Within DFT-r2SCAN, InGaB2N4 [I-42m] (+1.6% biaxial strain in the (110) plane) is found to have a lattice constant a of 4.104 Å, a length of lattice vector c of 8.976 Å, a density of 5.760 g/cm^3, a mean nearest-neighbour (NN) spacing of 1.759 Å, a shortest bond length from Ga to its first coordination sphere of 1.952 Å and a maximum first-shell Ga–neighbour separation r_max of 1.967 Å.
NiMg [R-3m, #166] was studied in DFT-r2SCAN, where its lattice constant a equals 4.963 Å, its length of lattice vector c equals 12.06 Å, its density equals 4.819 g/cm^3 and its mean nearest-neighbour (NN) spacing equals 2.602 Å.
Measurements on Ba2PCl (R-3m) find a = 4.631, c = 22.71 Å (diffraction) and a density of 4.01 g/cm³ (anti-α-NaFeO2 type). Within DFT-PBEsol, Ba2PCl [R-3m, #166] is found to have a lattice constant a of 4.598 Å, a length of lattice vector c of 22.40 Å, a density of 4.143 g/cm^3 and a mean nearest-neighbour (NN) spacing of 3.197 Å.
Within DFT-r2SCAN, CdLiRbO2 [C2/m, #12] (+2% biaxial strain in the (001) plane) is found to have a lattice constant a of 11.72 Å, a cell length b of 3.686 Å, a length of lattice vector c of 7.850 Å, a density of 4.735 g/cm^3, a mean nearest-neighbour (NN) spacing of 2.222 Å and a shortest bond length from Li to its first coordination sphere of 2.013 Å.
Bi2AsS [R-3m] was studied in DFT-PBEsol, where its lattice constant a equals 3.994 Å, its length of lattice vector c equals 22.10 Å, its density equals 8.568 g/cm^3 and its mean nearest-neighbour (NN) spacing equals 2.946 Å.
Within DFT-r2SCAN, SnPdF6 [R-3, #148] (-0.75% biaxial strain in the (0001) plane) (remark: doubtful: two programs disagree under PBEsol) is found to have a lattice constant a of 5.235 Å.
Within DFT-r2SCAN, In2MgSeS3 [P1, #1] (+1.2% uniaxial strain along [100]) is found to have a lattice constant a of 5.759 Å, a cell length b of 5.713 Å, a length of lattice vector c of 6.884 Å, a density of 3.846 g/cm^3, a mean nearest-neighbour (NN) spacing of 2.483 Å and a shortest bond length from S to its first coordination sphere of 2.459 Å.
Within DFT-HSE06, Ca3SeC3 [P-6m2, #187] (-1.5% uniaxial strain along [0001]) is found to have a lattice constant a of 4.086 Å, a length of lattice vector c of 9.103 Å, a density of 2.968 g/cm^3, a mean nearest-neighbour (NN) spacing of 2.118 Å, a shortest bond length from Se to its first coordination sphere of 2.951 Å and a maximum first-shell Se–neighbour separation r_max of 2.951 Å.
Within DFT-r2SCAN, Ca2LiPSe [P4/mmm, #123] (-4.5% biaxial strain in the (001) plane) is found to have a lattice constant a of 5.170 Å, a length of lattice vector c of 4.488 Å, a density of 2.728 g/cm^3, a mean nearest-neighbour (NN) spacing of 2.616 Å, a shortest bond length from Ca to its first coordination sphere of 2.585 Å and a maximum first-shell Ca–neighbour separation r_max of 2.585 Å.
In experiments on unstrained Ba2MnZn2As2O2 (I4/mmm), a = 4.234 Å. Ba2MnZn2As2O2 [I4/mmm] (-1% biaxial strain in the (001) plane) was studied in DFT-r2SCAN, where its lattice constant a equals 4.180 Å, its length of lattice vector c equals 19.68 Å, its density equals 6.201 g/cm^3, its mean nearest-neighbour (NN) spacing equals 2.446 Å, its shortest bond length from Mn to its first coordination sphere equals 2.090 Å and its maximum first-shell Mn–neighbour separation r_max equals 2.090 Å.
Rh2BaGeP [I4mm, #107] was studied in DFT-PBEsol, where its lattice constant a equals 3.987 Å, its length of lattice vector c equals 12.66 Å, its density equals 7.375 g/cm^3 and its mean nearest-neighbour (NN) spacing equals 2.545 Å.
V5Al [Cmmm] (at 15 GPa) was studied in DFT-r2SCAN, where its lattice constant a equals 4.210 Å, its cell length b equals 12.07 Å, its length of lattice vector c equals 2.979 Å, its density equals 6.181 g/cm^3, its mean nearest-neighbour (NN) spacing equals 2.464 Å and its shortest bond length from Al to its first coordination sphere equals 2.579 Å.
InZn2YMg [I-4m2, #119] was studied in DFT-r2SCAN, where its lattice constant a equals 4.269 Å, its length of lattice vector c equals 11.42 Å, its density equals 5.729 g/cm^3 and its mean nearest-neighbour (NN) spacing equals 2.674 Å.
KRbAuBr3Cl [Pm] was studied in DFT-r2SCAN, where its lattice constant a equals 7.377 Å, its cell length b equals 4.325 Å, its length of lattice vector c equals 7.629 Å, its density equals 4.074 g/cm^3, its mean nearest-neighbour (NN) spacing equals 2.750 Å and its lattice parameter β (conventional cell) equals 92.35 °.
Within DFT-r2SCAN, HfIn2Cl2Br4 [C2/m, #12] is found to have a lattice constant a of 12.46 Å, a cell length b of 7.473 Å, a length of lattice vector c of 7.617 Å, a density of 4.691 g/cm^3, a mean nearest-neighbour (NN) spacing of 2.717 Å and a lattice parameter β (conventional cell) of 127.1 °.
Within DFT-r2SCAN, CsKLi2ZrSe4 [P2] is found to have a lattice constant a of 6.338 Å, a cell length b of 6.304 Å, a length of lattice vector c of 7.521 Å, a density of 3.527 g/cm^3, a mean nearest-neighbour (NN) spacing of 2.793 Å and a lattice parameter β (conventional cell) of 111.7 °.
Ga2In2SSe3 [Pm, #6] (-3% biaxial strain in the (001) plane) was studied in r²SCAN+D3(BJ), where its lattice constant a equals 6.464 Å, its cell length b equals 3.704 Å, its length of lattice vector c equals 8.651 Å, its density equals 5.278 g/cm^3, its mean nearest-neighbour (NN) spacing equals 2.430 Å and its shortest bond length from S to its first coordination sphere equals 2.333 Å.
Within DFT-HSE06, CuNiGe3O8 [Cm] (-1.5% biaxial strain in the (100) plane) is found to have a lattice constant a of 9.849 Å, a cell length b of 5.573 Å, a length of lattice vector c of 4.843 Å, a density of 5.943 g/cm^3, a mean nearest-neighbour (NN) spacing of 1.871 Å and a shortest bond length from O to its first coordination sphere of 1.810 Å.
Sn2AgYS4 [P2/m, #10] was studied in DFT-r2SCAN, where its lattice constant a equals 6.851 Å, its cell length b equals 4.020 Å, its length of lattice vector c equals 7.114 Å, its density equals 5.047 g/cm^3, its mean nearest-neighbour (NN) spacing equals 2.803 Å and its lattice parameter β (conventional cell) equals 109.2 °.
MoScMgO4 [Imma, #74] was studied in DFT-r2SCAN, where its lattice constant a equals 5.616 Å, its cell length b equals 6.385 Å, its length of lattice vector c equals 8.888 Å, its density equals 4.777 g/cm^3, its mean nearest-neighbour (NN) spacing equals 1.993 Å and its average distance between Mo and its 6 nearest neighbours equals 2.112 Å.
Within DFT-HSE06, InSc2Y2N5 [Immm, #71] is found to have a lattice constant a of 3.314 Å, a cell length b of 4.694 Å, a length of lattice vector c of 16.58 Å, a density of 5.829 g/cm^3 and a mean nearest-neighbour (NN) spacing of 2.302 Å.
YZn3Co2 [Cmmm] was studied in DFT-r2SCAN, where its lattice constant a equals 4.902 Å, its cell length b equals 9.111 Å, its length of lattice vector c equals 4.122 Å, its density equals 7.269 g/cm^3 and its mean nearest-neighbour (NN) spacing equals 2.554 Å.
As measured, SrRbCO3F (P-6m2) has a = 5.3, c = 4.79 Å. Within DFT-r2SCAN, SrRbCO3F [P-6m2, #187] is found to have a lattice constant a of 5.291 Å, a length of lattice vector c of 4.794 Å, a density of 3.602 g/cm^3 and a mean nearest-neighbour (NN) spacing of 1.847 Å.
In experiments on SrO (rock salt, Fm-3m), the density is 4.99 g/cm³ (300 K, X-ray density). SrO [P63/mmc] was studied in DFT-r2SCAN, where its lattice constant a equals 3.555 Å, its length of lattice vector c equals 6.219 Å, its density equals 5.056 g/cm^3, its mean nearest-neighbour (NN) spacing equals 2.575 Å and its average distance between Sr and its 6 nearest neighbours equals 2.575 Å.
NbAlO4 [F-43m, #216] (at 6 GPa) was studied in DFT-r2SCAN, where its lattice constant a equals 8.126 Å, its density equals 2.277 g/cm^3, its mean nearest-neighbour (NN) spacing equals 1.724 Å, its shortest bond length from Al to its first coordination sphere equals 1.707 Å, its maximum first-shell Al–neighbour separation r_max equals 1.707 Å and its volume strain ε_V equals -5.270 %.
GaO [Imm2, #44] was studied in DFT-r2SCAN, where its lattice constant a equals 3.083 Å, its cell length b equals 8.151 Å, its length of lattice vector c equals 4.870 Å, its density equals 4.654 g/cm^3, its mean nearest-neighbour (NN) spacing equals 1.891 Å and its average distance between Ga and its 3 nearest neighbours equals 1.893 Å.
Within DFT-r2SCAN, Ti3Zr3Ge2As [P-62m, #189] (-1% biaxial strain in the (0001) plane) is found to have a lattice constant a of 6.971 Å, a length of lattice vector c of 3.805 Å, a density of 6.611 g/cm^3, a mean nearest-neighbour (NN) spacing of 2.677 Å, a shortest bond length from Ge to its first coordination sphere of 2.681 Å and a maximum first-shell Ge–neighbour separation r_max of 2.846 Å.
Nb5Ge [P2/m, #10] was studied in DFT-r2SCAN, where its lattice constant a equals 4.430 Å, its cell length b equals 3.471 Å, its length of lattice vector c equals 7.166 Å, its density equals 8.511 g/cm^3, its mean nearest-neighbour (NN) spacing equals 2.801 Å and its average distance between Ge and its 14 nearest neighbours equals 3.005 Å.
In experiments on SiS2 (I-42d), a = 5.42, c = 8.718 Å (X-ray diffraction). In experiments on SiS2 (Ibam), the density is 2 g/cm³. tetragonal SiS2 [I-42d, #122] was studied in r²SCAN+D3(BJ), where its lattice constant a equals 5.443 Å, its length of lattice vector c equals 8.723 Å, its density equals 2.370 g/cm^3, its mean nearest-neighbour (NN) spacing equals 2.131 Å and its shortest interatomic distance involving Si equals 2.131 Å.
Within DFT-r2SCAN, Co4ZrMg [F-43m, #216] is found to have a lattice constant a of 6.867 Å, a density of 7.205 g/cm^3 and a mean nearest-neighbour (NN) spacing of 2.562 Å.
Within DFT-r2SCAN, MgCa5 [P-6m2, #187] is found to have a lattice constant a of 3.876 Å, a length of lattice vector c of 18.47 Å, a density of 1.552 g/cm^3 and a mean nearest-neighbour (NN) spacing of 3.698 Å.
In experiments on WNiO4 (monoclinic wolframite, P2/c), a = 4.599, b = 5.664 Å (300 K, powder XRD, on the paper's own axes). Within DFT-HSE06, WNiO4 [P2/c, #13] (+1.5% biaxial strain in the (100) plane) (remark: not the ground state) is found to have a lattice constant a of 4.550 Å, a cell length b of 5.757 Å, a length of lattice vector c of 4.976 Å, a density of 7.811 g/cm^3, a mean nearest-neighbour (NN) spacing of 1.873 Å and a shortest bond length from W to its first coordination sphere of 1.790 Å.